Simulation summary

At the PBE+U level, Mg8Gd3CuZn6 [P-62m] shows an average volume per atom of 20.5 Å³ per atom.
According to PBE+D3(BJ), W2Mo2S5Se3 [Pm] (uniaxial strain ε = +1.2% along [100]) has a lattice constant a of 5.600 Å, a unit-cell edge length b of 3.192 Å, a c lattice constant of 12.41 Å, a density ρ of 7.159 g/cm3, an average nearest-neighbor distance of 2.436 Å and a d_min(Mo–first shell) of 2.401 Å.
According to GGA-PBE, CdCo2O4 [Pmmn] (remark: doubtful) has a direction-averaged hole mass mh (harmonic mean) of 3.369 mₑ.
At the PET-OMat-S (machine-learned potential) level, Ta2W3MoN6 [P3m1] shows a lowest optical phonon frequency at Γ (imaginary shown as negative) of 29.90 cm-1.
According to GGA-PBEsol, zinc-blende GaSb [F-43m] (-3% uniaxial strain along [111]) (remark: without LO-TO splitting) has an ω_max(Γ) of 227 cm-1. Experiment gives unstrained GaSb (zinc blende, F-43m) a highest zone-centre phonon of 225.6 cm⁻¹ (Raman scattering).
At the GGA-PBE level, hcp Ru shows a density ρ of 12.20 g/cm3, an average nearest-neighbor distance of 2.658 Å, a lattice constant a of 2.722 Å, a c lattice constant of 4.287 Å and an avg. NN distance at the Ru site (12 neighbors) of 2.690 Å. When Ru (P63/mmc) is measured, the density is 12.2 g/cm³ (at STP) and a = 2.699, c = 4.273 Å (hcp).
At the GGA-PBE level, YScN2 [P4/mmm] (uniaxial strain ε = +0.8% along [110]) shows an energy difference ΔE with respect to the unstrained lattice of 0.705 meV atom⁻¹ and a tension-positive uniaxial stress of 2.302 GPa.
At the GW (G₀W₀@PBE) level, RbKCl2 [P4/mmm] (uniaxial strain ε = +1.5% along [100]) shows a calculated band gap Eg of 7.64 eV.
According to SevenNet-l3i5 (machine-learned potential), Hf2V2GeSi [P4mm] (remark: without LO-TO splitting) has an ω_max(Γ) of 342 cm-1.
At the GGA-PBEsol level, KLiTa2S6 [R3] shows a formation energy from the elements of -0.98 eV/atom.
According to DFT-LDA, AlBNP [P-6m2] has an average volume per atom of 13.9 Å³ per atom.
According to r²SCAN, a freestanding sheet of WReSSe3 (under an in-plane biaxial strain of +3%) has a calculated band gap Eg of 0.00 eV.
According to rev-vdW-DF2, Ta3NbSe16I2 [F222] (+2% uniaxial strain along [001], other dimensions held) has a calculated band gap Eg of 0.26 eV.
At the r²SCAN level, Ge2BiSb3Se8 [C222] (remark: doubtful: it includes the strain energy of another functional's geometry) shows a formation energy from the elements of -0.16 eV/atom.
According to GGA-PBEsol, SiGe [P63/mmc] has an average volume per atom of 17.8 Å³ per atom.
According to r2SCAN+rVV10, InPO4 [P3121] (under +4.5% shear between [1-100] and [11-20]) has a calculated lowest direct band-gap energy E_dir of 3.824 eV.
According to PET-OMat-S (machine-learned potential), AlNbO4 [P-4m2] has an average volume per atom of 10.3 Å³ per atom.
According to PET-OMat-S (machine-learned potential), Ta3N5 [Cmcm] (+0.8% biaxial strain in the (001) plane) has an average volume per atom of 13.1 Å³ per atom. In experiments on unstrained Ta3N5 (Cmcm), the volume is 12.82 Å³/atom (diffraction).
According to MACE-MPA-0 (machine-learned potential), MgMn5Ir2 [Amm2] has a bulk elastic modulus of 90 GPa.
At the WC level, TaMoSe2Te2 [P3m1] shows a density of states within about 0.2 eV of the Fermi energy of 0.515 states/eV per atom.
At the HSEsol level, SnO2 [P42/nmc] shows a calculated lowest direct band-gap energy E_dir of 2.487 eV. In the lab, SnO2 (P42/mnm) shows a band gap of 3.5 eV (n-type electrode).
According to MACE-MPA-0 (machine-learned potential), Mg2GeSnN4 [Pc] (+1% (001) biaxial strain) has an energy difference ΔE with respect to the unstrained lattice of 1.869 meV atom⁻¹ and an average in-plane normal stress (+ tensile, − compressive) of 2.240 GPa.
At the vdW-DF-C09 level, Cs2SiCl2F4 [I4/mmm] (-0.5% (110) biaxial strain) shows a direction-averaged hole mass mh (harmonic mean) of 1.808 mₑ, an energy difference ΔE with respect to the unstrained lattice of 0.130 meV atom⁻¹ and an average in-plane normal stress (+ tensile, − compressive) of -0.205 GPa.
At the PET-OMat-S (machine-learned potential) level, rock-salt SnTe [Fm-3m] (+0.75% biaxial strain in the (0001) plane) shows an average volume per atom of 33.0 Å³ per atom. Experimentally, unstrained SnTe (Fm-3m) has a volume of 31.45 Å³/atom (diffraction).